| Crystal | Space group | System | Method | Remark | Result | experimental value |
|---|---|---|---|---|---|---|
| wurtzite-stannite Cu₂CdSiS₄ | - | - | HSE12 | - | E_onset (α = 10 μm⁻¹) 4.205 eV; R(589 nm) 18.59 %; index of refraction at 589 nm 2.516; absorption index k at 589 nm 0.000; index of refraction at 193 nm 2.719; absorption index k at 193 nm 1.189 | - |
| Ag₂ScAlO₄ | R3̄m | - | r2SCAN meta-GGA | - | calculated smallest direct gap 2.719 eV | - |
| MnRuSi₄ | P4/mmm | - | RPA@PBEsol | doubtful: it includes the strain energy of another functional's geometry | formation enthalpy -0.3 eV per atom | - |
| BaVO₂H | P4/mmm | - | HSE06 hybrid DFT | - | cell volume per atom 12 Å3/atom | - |
| ZrTi2Si2 | P4/mbm | - | r2SCAN meta-GGA | - | average DOS within approximately ±0.2 eV of the Fermi level 0.744 states/eV per atom | - |
| NiGeO₃ | R32 | ordered, space group R32, 75% unlike pairs | HSE06 hybrid DFT | - | max. atomic spin moment ms 1.730 Bohr magnetons; ΔE relative to the R3̄ ordered structure (25% unlike pairs) 42.47 meV/atom | - |
| HgCoC4N4Se4 | I-4 | +1.6% biaxial strain in the (001) plane | HISS | - | calculated band-gap energy 3.8 eV | - |
| MnFeZrGe₂ | I4̄m2 | at 6 GPa | DFT (PBEsol) | - | cell volume per atom 14 Å3/atom | - |
| Y2Mn2Ga2B | C2/m | +0.5% biaxial strain in the (100) plane | r2SCAN meta-GGA | - | average DOS within approximately ±0.2 eV of the Fermi level 0.586 states/eV per atom; E_strain 0.535 meV/atom; mean in-plane stress σ∥ (positive = tensile) 1.009 GPa | - |
| ScPtCuAl | F-43m | - | HSEsol+SOC | - | cell volume per atom 15 Å3/atom | - |
| SrZrN2 | I-42d | at 3 GPa | MACE-MPA-0 (machine-learned potential) | - | cell volume per atom 17 Å3/atom | - |
| Au₃Ga | Pnma | - | DFT (PBEsol) | - | mass density 15.66 g/cm^3; average nearest-neighbor distance 2.618 angstrom; lattice constant a 5.368 angstrom; lattice constant b 7.572 angstrom; c-axis length 6.893 angstrom; smallest separation between any gold atom and another atom 2.613 angstrom | - |
| K₄HgP₂ | R3̄m | -0.5% biaxial strain parallel to (112̄0) | r2SCAN meta-GGA | - | c-axis length 27.00 angstrom; mass density 2.798 g/cm^3; average nearest-neighbor distance 2.902 angstrom; shortest P nearest-neighbour distance 2.392 angstrom; maximum distance from P to its first-shell neighbors 2.392 angstrom; perpendicular strain ε⊥ along the (112̄0) normal 0.306 % | unstrained K4HgP2 (R-3m): c = 26.977 Å (single crystal, single-crystal X-ray diffraction) |
| BaSrSnS₄ | P2₁/m | - | HSE06 hybrid DFT | - | cell volume per atom 29 Å3/atom | - |
| Hg2Be3Se3Te2 | Cm | +2% uniaxial strain along [010], other dimensions held | GW (G0W0@r2SCAN) | - | calculated smallest direct gap 1.615 eV | - |
| silicon (Si) | Ia3̄ | uniaxial strain ε = -3% along [110] | r2SCAN meta-GGA | - | mass density 2.589 g/cm^3; average nearest-neighbor distance 2.314 angstrom; shortest Si nearest-neighbour distance 2.311 angstrom; maximum distance from Si to its first-shell neighbors 2.391 angstrom; mean transverse strain ε_trans 0.561 % | Si (Si-III (gamma), cubic, Ia-3): density = 2.559 g/cm³ (metastable, after pressure release) |
| Ag₄TeSeS₆ | P1 | - | LAK | doubtful: it includes the strain energy of another functional's geometry | formation enthalpy -0.1 eV per atom | - |
| Ba₃FeSn₂O₉ | P3̄m1 | uniaxial strain ε = -0.8% along [112̄0] | optPBE-vdW | - | net magnetic moment μ 0.3 μB per atom | - |
| lithium azide (LiN₃) | R3̄m | - | rMS-RPBEl | doubtful | hole conductivity effective mass (directional harmonic mean) 2.236 m₀ | - |
| Ba4Mg4AlGa3 | I4mm | +0.75% uniaxial strain along [110] | DFT (PBEsol) | - | E_strain 0.133 meV/atom; tension-positive uniaxial stress 0.293 GPa | - |
| C2Cl16Si6 | P-1 | - | PET-MAD-S 1.6+D3(BJ) (machine-learned potential) | - | cell volume per atom 24 Å3/atom | - |
| BaScAuTe₃ | Cmcm | - | r2SCAN meta-GGA | - | average electron effective mass 0.78 m₀ | - |
| strontium pyrotantalate (Sr₂Ta₂O₇) | Cmc2₁ | +3% biaxial (001) strain at constant perpendicular cell length | DFT (PBEsol) | - | average electron effective mass 0.74 m₀ | - |
| Re₃FeCo₄ | I4/mmm | - | PBEsol+SOC | doubtful | net magnetic moment μ 0.4 μB per atom | - |